A (11-20) slab of rhombohedral LiBiO3 (lithium bismuthate) (R-3c) (5.5 Å thick layer) was studied in PBE, where its computed band gap equals 0.4 eV. As measured, bulk LiBiO3 (Pccn) has an optical gap of 1.7 eV (diffuse reflectance). Within PBE+D3(BJ), monoclinic W2MoS6 (Cm) is found to have a computed band gap of 0.9 eV. orthorhombic germanium monosulfide was studied in HSE03, where its computed band gap equals 1.5 eV. Experimentally, it has a band gap of 1.65 eV. Within MS2, the cubic cadmium selenide(110) surface (F-43m) (8.8 Å thick layer) is found to have a computed band gap of 1.7 eV. As measured, bulk CdSe (zincblende, F-43m) has a band gap of 1.7 eV (300 K). beta-silicon nitride was studied in RPBE, where its computed band gap equals 4.2 eV. In the lab, Si3N4 (amorphous) shows a band gap of 5.0 eV (approximate value). The (100) surface of Cd4HgTe5 (I-4) (20.5 Å film) was studied in r²SCAN+D4, where its computed band gap equals 1.0 eV. Measurements on bulk Cd4HgTe5 (alloy, F-43m) find a band gap of 1.05 eV (300 K, optical transmission). the cubic Ta2MoCo(110) surface (Fm-3m) (6.6 Å thick layer) was studied in PBE, where its computed band gap equals 0.0 eV. trigonal CdZn2O3 (P31m) was studied in PBE, where its computed band gap equals 0.3 eV. Within PBE, the tetragonal hafnia(100) surface (9.0 Å thick layer) is found to have a computed band gap of 3.1 eV. Measurements on HfO2 (phase not stated) find a band gap of 6.0 eV (gate oxide). Within GW (G0W0 from PBE), rhombohedral AlGa3P2As2 (R3m) is found to have a computed band gap of 1.7 eV. the orthorhombic In2GaP2As(010) surface (Imm2) (6.1 Å thick layer) was studied in HSE06@PBE, where its computed band gap equals 1.0 eV. Within HSE06@PBE, the orthorhombic zinc monoantimonide(001) surface (Pbca) (12.3 Å thick layer) is found to have a computed band gap of 0.7 eV. Measurements on bulk ZnSb (orthorhombic, Pbca) find a band gap of 0.56 eV (0 K). Within rev-vdW-DF2, a nanosheet of rhombohedral ZnSiTe3 (R3m) (thickness 1 layer) is found to have a computed band gap of 0.0 eV. the orthorhombic ZrSn2(010) surface (Fddd) (4.8 Å thick layer) was studied in PBE, where its computed band gap equals 0.0 eV. Within PBEsol, orthorhombic SnSiO4 (Cmmm) is found to have a computed band gap of 2.1 eV. Ga2AlAs2Sb (Cm) was studied in HSE06, where its computed band gap equals 1.1 eV. the rhombohedral Al2CS(11-20) surface (R3m) (13.8 Å thick layer) was studied in PBE, where its computed band gap equals 0.9 eV. Within HSE06@PBE, the trigonal CaCd2As2(11-20) surface (P-3m1) (6.7 Å thick layer) is found to have a computed band gap of 0.7 eV. A (100) slab of orthorhombic NaBiS2 (sodium bismuth sulfide) (Fdd2) (10.2 Å thick layer) was studied in PBE, where its computed band gap equals 1.0 eV. As measured, NaBiS2 (alloy, Fm-3m) has a band gap of 1.4 eV (nanostructure, optical absorption). γ''-NbNi3 (I4/mmm) was studied in WC, where its computed band gap equals 0.0 eV. Within HSE06@PBE, monoclinic Ga3AlPAs3 (Cm) is found to have a computed band gap of 1.7 eV. the rhombohedral SrPbF4(11-20) surface (R-3m) (4.2 Å thick layer) was studied in HSE06@PBE, where its computed band gap equals 6.6 eV. Within PBE+D3(BJ), a nanosheet of monoclinic NbMoS3Se (Cm) (2-layer-thick film) is found to have a computed band gap of 0.0 eV. tetragonal KSrCl3 (P4/mbm) was studied in PBE, where its computed band gap equals 4.7 eV. A nanosheet of monoclinic BiSb3Se3Te3 (Cm) (2-layer-thick film) was studied in PBE+D3(BJ) (remark: doubtful: the gap is so narrow that the bands may be crossed or inverted), where its computed band gap equals 0.0 eV. orthorhombic SnGeO4 (Cmmm) was studied in PBEsol, where its computed band gap equals 0.9 eV. Within HSE06, Y2ScGaN4 (Cm) is found to have a computed band gap of 1.8 eV. Within PBEsol, a (0001) slab of trigonal SnO2 (stannic oxide) (P3221) (8.3 Å thick layer) is found to have a computed band gap of 1.8 eV. As measured, bulk SnO2 (tetragonal) has a band gap of 3.6 eV (bulk value). tetragonal Sn3Si (P-4m2) was studied in HSE06, where its computed band gap equals 0.0 eV. rhombohedral BiI3 (R-3) was studied in PBE+D3, where its computed band gap equals 2.4 eV. As measured, it has a band gap of 1.67 eV. orthorhombic In2GaN3 (Cmc21) was studied in PBE0@PBE, where its computed band gap equals 1.7 eV. A (10-10) film of NiTe (about 10 Å thick) was studied in PBEsol, where its computed band gap equals 0.0 eV.